Within r2SCAN, CsH (cesium hydride) [No. 194] is found to have a computed smallest direct gap of 2.556 eV. In the lab, CsH (Fm-3m) shows a band gap of 4.4 eV (at zero pressure). Ag2CO3 [P21/m] (+1.5% biaxial strain in the (010) plane, other dimensions held) was studied in Hartree-Fock, where its computed smallest direct gap equals 11.01 eV. h-BN [No. 194] (sheared by +3% between the [11̄00] and [0001] axes) was studied in DD-r²SCANH, where its computed smallest direct gap equals 7.216 eV. Measurements on BN (hexagonal (h-BN), P63/mmc) find a smallest direct gap of 6.4 eV (film, 300 K, photocurrent spectroscopy). Within HSE06, MgV₂O₆ (magnesium vanadium oxide) [No. 12] ((001) biaxial strain, ε = +1.6%) (remark: doubtful: this method may have relaxed the cell to another structure than the given one) is found to have a computed smallest direct gap of 4.320 eV. Within r2SCAN, K2PdO3 [C2/m] is found to have a computed smallest direct gap of 0.959 eV. MgAgCl₃ (magnesium silver chloride) [No. 148] ((0001) biaxial strain, ε = +4.5%) was studied in HSE06, where its computed smallest direct gap equals 4.660 eV. Within PBEsol, ordered Cs₁.₅Rb₀.₅AuAs [No. 6] is found to have a computed smallest direct gap of 0.848 eV. thortveitite-type In2Ge2O7 [C2/m] was studied in AM05, where its computed smallest direct gap equals 2.068 eV. Experiment gives it a band gap of 4.43 eV. NaCaInF₆ (sodium calcium indium fluoride) [No. 143] was studied in vdW-DF-cx, where its computed smallest direct gap equals 4.388 eV. Within DD-RSH-CAM, Li3VSe4 [P-43m] is found to have a computed smallest direct gap of 4.190 eV. Within AM05, ZrO₂ (zirconium oxide) [No. 62] is found to have a computed smallest direct gap of 4.108 eV. When ZrO2 (monoclinic, P21/c) is measured, the smallest direct gap is 5.3 eV (electron energy loss spectroscopy). wurtzite-derived MoZn₃N₄ was studied in HISS, where its computed smallest direct gap equals 4.282 eV. Within r2SCAN, Ga₂Se₂Te [No. 109] (uniaxially strained by -1% along [001]) is found to have a computed smallest direct gap of 2.227 eV. Cu6SnTeSe4S4 [Imm2] was studied in HSE06 (remark: doubtful), where its computed smallest direct gap equals 0.624 eV. BaSrGe4As4 [P2/m] was studied in HSE06 (remark: doubtful: the k-mesh, or the interpolation on it, may be too coarse), where its computed smallest direct gap equals 0.189 eV. Within PBEsol, ordered Mg₀.₂₅Cd₀.₇₅Te [No. 25] is found to have a computed smallest direct gap of 1.033 eV.